{"compound": "Ga4TeSeS2", "system": "sheet, -1.5% uniaxial strain along a shortest lattice vector", "method": "DFT-PBEsol", "remark": "doubtful", "ionization energy [eV]": 5.38}
{"compound": "Mg3Zn3Se5Te", "space_group": "P3m1", "method": "DFT-PBEsol", "atomic volume [A^3/atom]": 25.2}
{"compound": "IrNi3Cu4", "space_group": "Cmm2", "method": "HISS", "calculated electronic band gap [eV]": 0.00}
{"compound": "MnPd8", "space_group": "I4/mmm", "system": "↑↓↑↓ spin stacking of (110) planes", "method": "DFT-PBEsol", "atomic volume [A^3/atom]": 14.4}
{"compound": "LiAlO2", "space_group": "P6_3/mmc", "system": "pressurized to 4 GPa", "method": "rigid-ion Morse (force field)", "atomic volume [A^3/atom]": 9.7, "lab value": "LiAlO2 (P41212) at ambient pressure: volume = 10.52 Å³/atom (diffraction)"}
{"compound": "ZrOs2Sn", "space_group": "Fm-3m", "method": "optB86b-vdW", "remark": "without LO-TO splitting", "highest optical phonon frequency at Γ [1/cm]": 200}
{"compound": "BaSiO3", "space_group": "R-3m", "system": "+1.5% biaxial strain in the (0001) plane, other dimensions held", "method": "DFT (r2SCAN)", "electron band mass [m₀]": 0.41}
{"compound": "RuSe2", "space_group": "P6_3/mmc", "method": "optB88-vdW", "bulk modulus B [GPa]": 48}
{"compound": "Zr2CrTi2Mn", "space_group": "Cmcm", "method": "PET-OMat-S (machine-learned potential)", "E_f [eV per atom]": -0.05}
{"compound": "VAg8", "space_group": "I4/mmm", "system": "spins alternating (101) planes", "method": "DFT (r2SCAN)", "remark": "doubtful: it includes the strain energy of another functional's geometry", "energy relative to the solution obtained from ferromagnetic initial spins [meV per V atom]": -21.84}
{"compound": "Cd5MgS5Te", "space_group": "P3m1", "method": "MACE-MPA-0 (machine-learned potential)", "C44 [GPa]": 12.28, "νH": 0.365, "polycrystalline longitudinal elastic wave velocity vl [km s⁻¹]": 3.791, "shear sound speed (polycrystalline) [km s⁻¹]": 1.747, "elastic Debye temperature θD [K]": 194.6}
{"compound": "CuPt-ordered In2PAs", "space_group": "R3m", "method": "DFT (r2SCAN)", "polycrystalline longitudinal elastic wave velocity vl [km s⁻¹]": 4.527, "shear sound speed (polycrystalline) [km s⁻¹]": 2.482, "elastic Debye temperature θD [K]": 274.4}
{"compound": "ZrSnS2Te2", "space_group": "P-3m1", "method": "DFT (LDA)", "reflectivity at 589 nm [%]": 27.73, "RI at 589 nm": 2.833, "extinction coefficient κ (λ = 589 nm)": 0.995, "RI at 193 nm": 1.768, "extinction coefficient κ (λ = 193 nm)": 2.123}
{"compound": "SrCuZnAs2", "space_group": "F222", "system": "ordered, space group F222", "method": "vdW-DF2", "remark": "doubtful: it includes the strain energy of another functional's geometry", "total energy with respect to the I-4m2-ordered phase [meV/atom]": 0.626}
{"compound": "ZrMnTe4", "space_group": "P-3m1", "method": "r2SCAN+rVV10", "density ρ [g cm⁻³]": 6.301, "mean nearest-neighbor separation [Å]": 2.810, "lattice parameter along the a axis [Å]": 3.956, "unit-cell edge length c [Å]": 12.77, "⟨dNN⟩ (Zr site, 6-fold coordination) [Å]": 2.902}
{"compound": "Ca3YCr4O12", "space_group": "Pm", "method": "DFT (r2SCAN)", "magnetic moment per atom [μ_B/atom]": 0.45}
{"compound": "MnRuZn4", "space_group": "Immm", "method": "DFT (LDA)", "remark": "not the ground state", "magnetic moment per atom [μ_B/atom]": 0.60}
{"compound": "Cd5Zn2Se7", "space_group": "R3m", "system": "+0.5% biaxial strain in the (0001) plane", "method": "hybrid DFT (HSE06)", "calculated smallest valence-to-conduction band gap at the same k-point [eV]": 1.592, "strain energy Es [meV/atom]": 0.232, "average in-plane stress (tensile positive) [GPa]": 0.460}
{"compound": "Mg2C3", "space_group": "Pnnm", "system": "+1% biaxial strain in the (001) plane", "method": "hybrid DFT (HSE06)", "maximum first-shell Mg–neighbour separation r_max [Å]": 2.496, "strain perpendicular to the (001) plane [%]": -0.766}
{"compound": "Au2CuAgIn4Te8", "space_group": "Amm2", "method": "DFT (r2SCAN)", "atomic volume [A^3/atom]": 32.7}
{"compound": "C4H5F3O3", "space_group": "P-1", "method": "r2SCAN+D3(BJ)", "calculated smallest valence-to-conduction band gap at the same k-point [eV]": 5.565}
{"compound": "VFeCoGa", "space_group": "F-43m", "system": "uniaxial [001] strain of -1.6%", "method": "SevenNet-l3i5 (machine-learned potential)", "strain energy Es [meV/atom]": 0.446, "uniaxial stress σ (positive in tension) [GPa]": -0.781}
{"compound": "CoAu5", "space_group": "Cmmm", "method": "DFT (LDA)", "remark": "not the ground state", "calculated electronic band gap [eV]": 0.00}
{"compound": "FrAgCu2S2", "space_group": "C2/c", "system": "ordered, space group P-1", "method": "DFT (r2SCAN)", "density ρ [g cm⁻³]": 4.864, "mean nearest-neighbor separation [Å]": 2.446, "lattice parameter along the a axis [Å]": 9.487, "b-axis length [Å]": 5.626, "unit-cell edge length c [Å]": 13.36, "cell angle beta (conventional cell) [°]": 91.07}
{"compound": "Ni6N", "space_group": "P-31m", "method": "MACE-MPA-0 (machine-learned potential)", "atomic volume [A^3/atom]": 10.1}
{"compound": "Mg4Ag3Ge", "space_group": "R-3m", "method": "PET-MAD-S 1.6 (machine-learned potential)", "atomic volume [A^3/atom]": 18.0}
{"compound": "WCoRu3", "space_group": "Cm", "method": "DFT (r2SCAN)", "DOS near EF (about ±0.2 eV) [states/eV per atom]": 0.940}
{"compound": "LaMnSiN", "space_group": "P4/nmm", "system": "non-spin-polarized", "method": "hybrid DFT (HSE06)", "remark": "doubtful: it includes the strain energy of another functional's geometry", "total energy relative to the ferromagnetically initialized calculation [meV per Mn atom]": 1135}
{"compound": "Cd2Zn4S2TeSe3", "space_group": "Cm", "system": "uniaxial [001] strain of -2%", "method": "hybrid DFT (HSE06)", "atomic volume [A^3/atom]": 24.6}
{"compound": "VHf3S4Te4", "space_group": "P3m1", "method": "hybrid DFT (HSE06)", "DOS near EF (about ±0.4 eV) [states/eV per atom]": 0.172, "spin polarization near the Fermi level [%]": 19.27, "maximum local spin moment [Bohr magnetons]": 1.948}
{"compound": "Ga5P3As2", "space_group": "C2", "system": "(010)-plane biaxial strain: -1%", "method": "HSE06@PBE", "calculated electronic band gap [eV]": 2.00, "lab value": "unstrained GaAs0.4P0.6 (alloy, F-43m): band gap = 2.1 eV (300 K)"}
{"compound": "V4S6TeSe", "space_group": "P1", "method": "TM", "remark": "doubtful: it includes the strain energy of another functional's geometry", "E_f [eV per atom]": -0.89}